How well do first-principles methods describe Ni(SCN)2 (C2/m)?

Bulk modulus. Calculations give 28.79 GPa with rev-vdW-DF2 and 30 GPa with r²SCAN+rVV10. In the lab it is 15.6 GPa (295 K, neutron powder diffraction to 6.7 kbar) and 17 GPa (295 K, synchrotron powder XRD to 4 kbar).

Band gap. Calculations give 0.28 eV with PBEsol+SOC, 2.67 eV with mBJ, 0.48 eV with rVV10, 0.00 eV with LDA, 2.80 eV with HSE06, 3.98 eV with G0W0 from HSE06, 2.40 eV with PBEsol+DMFT, 1.78 eV with AM05+U+SOC, 0.26 eV with rev-vdW-DF2, 1.48 eV with r²SCAN+rVV10, 2.50 eV with r²SCANh, 0.70 eV with BEEF-vdW, 0.48 eV with optB88-vdW and 2.55 eV with HSEsol. In the lab it is 2.5 eV (powder, diffuse reflectance).

Volume. Calculations give 15.62 Å³/atom with r²SCAN+rVV10, 14.36 Å³/atom with LDA, 17.27 Å³/atom with BEEF-vdW, 15.61 Å³/atom with optB88-vdW, 16.01 Å³/atom with rVV10, 14.7 Å³/atom with LDA+U and 15.54 Å³/atom with rev-vdW-DF2. Experiment gives 15.96 Å³/atom (2 K, diffraction).